compound, symmetry, case, lab value, theory, remark, mean atomic volume [Å³/atom]
BiTe2, P-1, -, -, rVV10, -, 35.9
MgLaCu2, Fm-3m, +3.6% biaxial strain in the (111) plane, -, DFT-PBEsol, -, 20.4
cubic AlCoIrNb, F-43m, -, -, DFT-HSE06, -, 14.4
tetragonal AsCl5Fr2, I4mm, (001) in-plane biaxial strain of +0.75%, -, r²SCAN+SOC, -, 37.1
hexagonal Hf2OSi, P6_3/mmc, (0001) in-plane biaxial strain of +1%, -, DFT-PBEsol, -, 14.4
SiTeH2, Cm, -, -, rVV10, -, 23.0
tetragonal AgCdCuS4Sn, I-4, -, -, DFT (LDA), -, 21.6
C54 Al2Ru, -, under uniaxial strain of +0.75% in the [010] direction, -, LAK, -, 14.1
hexagonal GeSi, P6_3mc, -, -, DFT-PBEsol, -, 21.2
rhombohedral CdCl3ISr, R3m, -, -, optB88-vdW, -, 30.9
tetragonal FeNiPt, I4mm, (110) in-plane biaxial strain of +2.4%, -, DFT-PBEsol, -, 12.7
tetragonal CsNaS, P4_2/mmc, -, CsNaS (P4/nmm): volume 30.43 Å³/atom (diffraction), DFT-r2SCAN, -, 37.0
tetragonal HfNbRu4Ti2, P4/mmm, -, -, DFT-PBEsol, -, 15.1
rhombohedral Br6K2PTl, R-3, -, -, DFT-r2SCAN, -, 36.3
tetragonal CuF, I4/mmm, -, -, rVV10, -, 12.2
KNaIn2Br4, P2/m, -, -, DFT-HSE06, -, 35.0
HfZr2C2, C2/m, -, -, PET-OMAD-S (machine-learned potential), -, 15.1
monoclinic Ag2Al3Ti, Pm, -, -, DFT (LDA), -, 15.6
tetragonal K2Li2SeTe, P4mm, under uniaxial strain of -1.2% in the [110] direction, -, r²SCAN+D3(BJ), -, 26.2
tetragonal AsIn2N, P4/mmm, -, -, PET-OMat-S (machine-learned potential), -, 18.9
monoclinic Al2Se3, Cc, (001) in-plane biaxial strain of -1%, unstrained Al2Se3 (Cc): volume 24.63 Å³/atom (diffraction), r²SCAN+rVV10, -, 24.4
CaCo2O6, P-31m, -, -, DFT-HSE06, "doubtful: the cells may be in different spin or electronic states, so their differences needn't come from the stated change", 11.2
hexagonal CdKSb, P6_3/mmc, -, -, DFT-HSE06, -, 35.2
L12 AuPd3, -, -, -, LAK, -, 17.0